As measured, YSF (P63/mmc) has a volume of 19.88 Å³/atom (diffraction). Calculations on alpha-YSF in P4/nmm with r2SCAN+rVV10 yield a volume per atom of 16.1 Å³ per atom.
Experiment gives Zr (P63/mmc) a bulk modulus of 89.8 GPa (hcp, polycrystal, 298 K). Calculations on α-Zr in P63/mmc with r²SCAN yield a K0 of 95 GPa.
Calculations on Ag(111)/CsAgO(110), lattice match 2 with r2SCAN+rVV10 with HSE06 band edges (remark: this method failed a lab check: a barrier's change between two metals on one substrate) yield an electron injection barrier of 0.915 eV and a hole injection barrier of 1.82 eV.
With r2SCAN+rVV10, we obtain for GeS(100)/RbHoO2(0001) a W_sep of 0.297 J m⁻², a shortest interatomic distance across the interface of 3.58 Å and an interface dipole potential step ΔV of 2.33 eV.
With r2SCAN+rVV10 with HSE06 band edges, we obtain for a film of SrMg2N2(0001) on CuGaS2(101) a VBO (SrMg2N2 − CuGaS2) of -0.0751 eV and a CBO (SrMg2N2 − CuGaS2) of 0.687 eV.
With r2SCAN+rVV10 with HSE06 band edges, we obtain for Pca21 ZrO2(110) on Pm-3m BaSnO3(110) a VBO (ZrO2 − BaSnO3) of -0.100 eV and a CBO (ZrO2 − BaSnO3) of 2.82 eV.
With r²SCAN, we obtain for an Ag3Al/amorphous HfO2 gate stack (remark: a learned potential made the glass; this method failed a lab check: effective work function on HfO₂) an effective work function (EWF) of 3.85 eV.
With r²SCAN, we obtain for V5C2 in C2/c a magnetic moment per atom of 0.00 Bohr magnetons per atom.
With r2SCAN+rVV10 with HSE06 band edges, we obtain for a film of KSmS2(10-14) on In4Te3(010) (remark: 4f levels left out) a VBO (KSmS2 − In4Te3) of -1.94 eV and a CBO (KSmS2 − In4Te3) of 0.684 eV.
With r2SCAN+rVV10, we obtain for Pt(111)/V3Sb(110), lattice match 2 a W_sep of 6.51 J m⁻², a shortest interatomic distance across the interface of 2.49 Å and a CPD of 2.00 eV.
Calculations on B(10-11)/AlSb(111)B with r2SCAN+rVV10 yield a W_sep of 2.25 J m⁻², a shortest interatomic distance across the interface of 2.06 Å and an interface dipole potential step ΔV of 0.486 eV.
Calculations on Cmcm TiSi2(010) on Pnma ScAlO3(001) with r2SCAN+rVV10 with HSE06 band edges (remark: this method failed a lab check: a barrier's change between two metals on one substrate) yield an electron injection barrier of 2.93 eV and a hole injection barrier of 3.61 eV.
Calculations on MgO2H2(0001)/PbS(111) with r2SCAN+rVV10 yield a W_sep of 0.208 J m⁻², a shortest interatomic distance across the interface of 2.73 Å and an interface dipole potential step ΔV of -0.836 eV.
With r2SCAN+rVV10 with HSE06 band edges, we obtain for a film of SrS(100) on MgTa2O6(100) a VBO (SrS − MgTa2O6) of 2.56 eV and a CBO (SrS − MgTa2O6) of 1.53 eV.
With r2SCAN+rVV10, we obtain for YN(100)/NdScO3(101) a W_sep of 1.45 J m⁻², a shortest interatomic distance across the interface of 2.23 Å and an interface dipole potential step ΔV of 0.294 eV.
Calculations on Al(100)/LiCoO2(10-14), lattice match 2 with r2SCAN+rVV10 yield a shortest interatomic distance across the interface of 1.83 Å and an interface dipole potential step ΔV of 0.911 eV.